Task: estimate the PBE result for rhombohedral InAl₃O₆ (space group #148) (50% unlike-species pairs, R3̄ ordering).
Answer: volume 10 Å³ per atom

Task: estimate the HSE06@PBE result for cubic K₂TlGaBr₆ (space group #225).
Answer: calculated band gap 1.7 eV

Q: What does PBE give for TiMoN2 (space group P-6m2)?
A: The volume is 10 Å³ per atom.

Task: estimate the PBE result for YSc2GaN4 (space group P4/mmm) (+0.75% biaxial strain in the (001) plane).
Answer: hole mass (harmonic mean over directions) 0.346 m_e, energy relative to the unstrained cell 1.205 meV/atom and mean in-plane stress, positive in tension 2.165 GPa

Q: What does r2SCAN+D3(BJ) give for Zn2PI (space group P3m1)?
A: The volume is 25 Å³ per atom.

Q: What does PBEsol give for monoclinic GeSb₂S₂Te₂ (space group #8) (under an applied pressure of 1.5 GPa)?
A: The volume is 27 Å³ per atom.

Task: estimate the EAM (force field) result for Fe2CoNi2 (space group R-3m) (remark: without LO-TO splitting).
Answer: top optical phonon 290 cm⁻¹

Q: What does MACE-MPA-0 (machine-learned potential) give for orthorhombic BaSnZr₂O₆ (space group #25)?
A: The shear modulus (Hill average) is 60.62 GPa, the Young's modulus (Hill average) is 157.7 GPa, the Poisson's ratio (Hill average) is 0.301, the longitudinal speed of sound in a polycrystal is 6.072 km/s, the transverse speed of sound in a polycrystal is 3.240 km/s and the elastic Debye temperature is 433.4 K.

Task: estimate the rev-vdW-DF2 result for tetragonal Ge₅HfN₈ (space group #82).
Answer: hole mass (harmonic mean over directions) 1.066 m_e

Q: What does RPBE give for orthorhombic Ba₃HfTi₂O₉ (space group #25)?
A: The mean electron mass is 0.83 electron masses.

Q: What does PBEsol give for tetragonal ZnCr₂O₄ (space group #141)?
A: The longitudinal speed of sound in a polycrystal is 7.165 km/s, the transverse speed of sound in a polycrystal is 3.432 km/s and the elastic Debye temperature is 531.8 K.

Q: What does LDA give for calcite-type FeBO₃ (space group #167) (+1.6% uniaxial deformation along [0001]) (remark: not the ground state)?
A: The calculated band gap is 0.0 eV.

Q: What does PBE give for tetragonal AgCuGa (space group #107)?
A: The density of states within about 0.2 eV of the Fermi level is 0.254 states/eV per atom and the mean Fermi velocity is 11.02 10⁵ m/s.

Q: What does r2SCAN+D3(BJ) give for trigonal NbTiS₄ (space group #164)?
A: The density of states within about 0.2 eV of the Fermi level is 0.380 states/eV per atom.

Task: estimate the r2SCAN+D3(BJ) result for H12CuGeN2O6 (space group P-1).
Answer: volume 7 Å³ per atom

Task: estimate the r2SCAN0 result for orthorhombic Cu₂TaNbS₆ (space group #26) (+1.6% uniaxial deformation along [010]).
Answer: calculated band gap 1.9 eV

Q: What does PBE+U give for orthorhombic SrPbMn₄O₆ (space group #65)?
A: The largest spin moment on one atom is 4.176 μB.

Task: estimate the CHGNet 0.3.0 (machine-learned potential) result for rhombohedral Ti₄CN₃ (space group #166).
Answer: volume 10 Å³ per atom

Task: estimate the PBEsol result for tetragonal MgZn₃Te₄ (space group #121) (-0.8% uniaxial deformation along [110]).
Answer: energy relative to the unstrained cell 0.355 meV/atom and uniaxial stress, positive in tension -0.441 GPa

Q: What does r²SCAN give for CuPt-ordered InAlP2 (space group R3m)?
A: The mean electron mass is 0.34 electron masses.

Task: estimate the PBEsol result for monoclinic CuInSi₂O₆ (space group #15).
Answer: calculated band gap 1.3 eV

Task: estimate the PBEsol result for HfZrTi2Si8 (space group C222).
Answer: density of states within about 0.4 eV of the Fermi level 0.342 states/eV per atom

Q: What does LDA give for a nanosheet of HfZrSe₂Te₂ (remark: doubtful)?
A: The density of states within about 0.2 eV of the Fermi level is 0.214 states/eV per atom.

Task: estimate the LDA result for rhombohedral InScZnO₄ (space group #160).
Answer: lowest optical phonon at the zone centre (negative if imaginary) 81.12 cm⁻¹, mean electronic relative permittivity 4.586 and long-wavelength refractive index (mean over directions) 2.142

Task: estimate the PBEsol result for a nanosheet of WO₂.
Answer: calculated band gap 1.4 eV

Q: What does PBEsol give for vacancy-ordered double perovskite Cs₂TiCl₆ (under an applied pressure of 4.5 GPa)?
A: The lowest optical phonon at the zone centre (negative if imaginary) is 71.45 cm⁻¹.

Task: estimate the PBEsol result for cubic La₄As₃ (space group #220) (using the La₄Sb₃ cell parameters) (remark: doubtful).
Answer: density of states within about 0.4 eV of the Fermi level 0.975 states/eV per atom

Task: estimate the r²SCAN result for rhombohedral In₃GaS₆ (space group #146) (biaxially strained by +3% in the (0001) plane).
Answer: lattice constant a 6.690 Å, lattice constant c 17.03 Å, density 4.579 g/cm³, mean distance to the nearest neighbour 2.543 Å, shortest distance from In to its first shell of neighbours 2.586 Å and longest distance from In to its first shell of neighbours 2.773 Å

Q: What does PET-MAD-S 1.6 (machine-learned potential) give for monoclinic GeSi₃ (space group #10) (remark: without LO-TO splitting)?
A: The top optical phonon is 494 cm⁻¹.
In experiments on Si0.75Ge0.25 (diamond-type random alloy, Fd-3m), the highest zone-centre phonon is 502 cm⁻¹ (film, 300 K, Raman scattering).

Task: estimate the r²SCAN result for Ti2Ru4PtAl3 (space group R3m) (-1.5% uniaxial strain along [0001]).
Answer: volume 14 Å³ per atom

Task: estimate the PET-OMat-S (machine-learned potential) result for cubic perovskite BaCrO3 (space group Pm-3m) (remark: not the ground state).
Answer: shear modulus (Hill average) 63.81 GPa, Young's modulus (Hill average) 166.1 GPa, elastic constant C11 174.7 GPa, elastic constant C12 121.5 GPa, elastic constant C44 113.0 GPa and Poisson's ratio (Hill average) 0.301

Q: What does PBE0@PBE give for 3R-MoSe₂ (biaxially strained by +1% in the (0001) plane)?
A: The calculated band gap is 1.9 eV.
Experiment gives MoSe2 (3-layer polytype, R3m) an optical gap of 1.4 eV (nanostructure, 2 layers, 4 K, photoluminescence).